crystal & symmetry & lab value & method & rigidity modulus [GPa] & Young's modulus of elasticity [GPa] \\
\hline
MoN & Cmce & MoN (P63mc): shear modulus 190 GPa (ultrasonic sound velocities) & r2SCAN meta-GGA & 193 & 487 \\
LaZrGe2 & P21/m & - & r2SCAN+rVV10 & 50 & 127 \\
Ni2RuWRe2O11F & Amm2 & - & r2SCAN meta-GGA & 90 & 235 \\
Li3Ba3Sm2ScO9 & C2221 & - & r2SCAN+rVV10 & 49 & 127 \\
Lu2Mn3O7 & Pnnm & - & r2SCAN meta-GGA & 63 & 167 \\
Ag4Nb5MoO15F5 & P1 & - & r2SCAN+rVV10 & 28 & 75 \\
V(NH3)O2F & Pc & - & r2SCAN+D4 & 25 & 60 \\
Mg2CdZn2Se5 & Imm2 & - & r2SCAN+rVV10 & 20 & 55 \\
LiC5 & Cmmm & - & r2SCAN meta-GGA & 123 & 295 \\
magnesium nitride (Mg3N2) & R-3 & - & r2SCAN meta-GGA & 55 & 139 \\
VS & P1 & - & r2SCAN meta-GGA & 49 & 123 \\
NaTi3N4 & R-3m & - & r2SCAN meta-GGA & 127 & 310 \\
Ba2HfTaO6 & Fm-3m & - & r2SCAN meta-GGA & 99 & 252 \\
Sc2PdAu & Fm-3m & - & r2SCAN meta-GGA & 36 & 99 \\
InAlP2 & P41212 & - & r2SCAN+rVV10 & 23 & 62 \\
Na3SeF & Pm-3m & - & r2SCAN meta-GGA & 27 & 66 \\
VMn4Co14 & P-1 & - & r2SCAN meta-GGA & 107 & 269 \\
HfZr2N4 & Cmcm & - & r2SCAN meta-GGA & 119 & 305 \\
Ti7Ru3Pt6N3 & Pm-3m & - & r2SCAN meta-GGA & 136 & 348 \\
Mn3Ni9Cd8In & Pm & - & r2SCAN meta-GGA & 32 & 78 \\
silver bismuth sulfide (AgBiS2) & P3m1 & - & r2SCAN meta-GGA & 15 & 41 \\
Zr36Cd18N19 & P3m1 & - & r2SCAN meta-GGA & 72 & 183 \\
Ba2Ac2GeSe2S & Pmma & - & r2SCAN+rVV10 & 30 & 75 \\
NiPd3S4 & P42/m & - & r2SCAN meta-GGA & 37 & 101 \\
TiV2CrTc2 & Cmmm & - & r2SCAN meta-GGA & 102 & 262 \\
Ca4La6IrPd39Al10 & Pmmm & - & r2SCAN meta-GGA & 49 & 129 \\
Y2Zr5O13 & P-1 & - & r2SCAN meta-GGA & 98 & 254 \\
Ni4Zn3Ge & Im-3m & - & r2SCAN meta-GGA & 39 & 110 \\
MgThO3 & Pnma & - & r2SCAN meta-GGA & 84 & 213 \\
Zn4Be16Se19 & I-4 & - & r2SCAN+rVV10 & 51 & 124 \\
NaY3Sc4Si3Te & P4/nmm & - & r2SCAN meta-GGA & 40 & 99 \\
RuIr2Al2Si & P4mm & - & DFT (PBEsol) & 88 & 237 \\